Computed values

- Pt$_{2}$Si$_{3}$ in P2$_{1}$/c, no. 14: r2SCAN crystallographic density D$_{x}$ 9.85 g/cm³, energy relative to the most stable decomposition products 4 meV atom⁻¹, E$_{coh}$ per atom 5.62 eV atom⁻¹, electronic density of states at the Fermi level N(E$_{F}$) 0.21 per eV per atom
- AlAsO$_{4}$ in Cmmm, no. 65: r²SCAN+rVV10 average volume per atom 9 A^3/atom [measured: AlAsO4 (P3121): volume 13.66 Å³/atom (diffraction)]
- RhGeTe in Pbca, no. 61: r2SCAN formation energy per atom -0.5 eV atom⁻¹
- Ca₂Co₂₀CuB₆ in Fm3̄m, #225: r2SCAN average volume per atom 10 A^3/atom
- Co$_{5}$Ge in Cmme, no. 67: r2SCAN bulk modulus B 190 GPa
- Cu2Ti5O12 in P-1, (100) surface: r²SCAN+U+rVV10 ionization potential 6.5 eV
- NaSr$_{7}$Ge$_{8}$O$_{24}$ in Pm$\bar{3}$m, no. 221, (221) face: r2SCAN E$_{surf}$ 1.4 J m⁻²
- Hg$_{2}$CdZnS$_{4}$ in P222$_{1}$, no. 17: r2SCAN crystallographic density D$_{x}$ 6.10 g/cm³, energy relative to the most stable decomposition products 25 meV atom⁻¹, E$_{coh}$ per atom 2.45 eV atom⁻¹
- CaRh$_{2}$B$_{2}$ in Fddd, no. 70: r2SCAN crystallographic density D$_{x}$ 6.19 g/cm³, energy relative to the most stable decomposition products -39 meV atom⁻¹, E$_{coh}$ per atom 5.77 eV atom⁻¹, electronic density of states at the Fermi level N(E$_{F}$) 0.16 per eV per atom
- AcFeO3 in Pm-3m: r2SCAN bulk modulus B 184 GPa
- KNbTe$_{2}$ in P2$_{1}$/m, no. 11: r²SCAN+rVV10 G-modulus 23 GPa, Young's modulus (Y) 60 GPa
- Sr$_{4}$Ca$_{6}$(O$_{2}$)(PO$_{4}$)$_{6}$ in P3, no. 143: HSE06 computed energy gap 4.7 eV
- V$_{3}$O$_{7}$ in Cc, no. 9: HSE06 computed minimum direct band gap 2.33 eV
- Ga$_{20}$Sn$_{5}$O$_{39}$Te in Cm, no. 8, (001) face: r2SCAN E$_{surf}$ 1.2 J m⁻²
- Li$_{3}$RuIr$_{6}$ in P$\bar{6}$m2, no. 187, (0001) face, slab: large: learned potential, on a structure that it relaxed and DFT didn't MLIP adsorption energy of OH at the MLIP-relaxed geometry, without DFT relaxation -1.28 eV, MLIP adsorption energy of OOH at the MLIP-relaxed geometry, without DFT relaxation 2.15 eV, ΔE$_{ads}$(OH) − ΔE$_{ads}$(OOH) predicted by a machine-learning force field (MLFF) on a structure relaxed by the MLFF rather than DFT -3.43 eV
- Sc$_{4}$ZrC$_{4}$ in I4/m, no. 87, (121) face: r2SCAN E$_{surf}$ 1.4 J m⁻²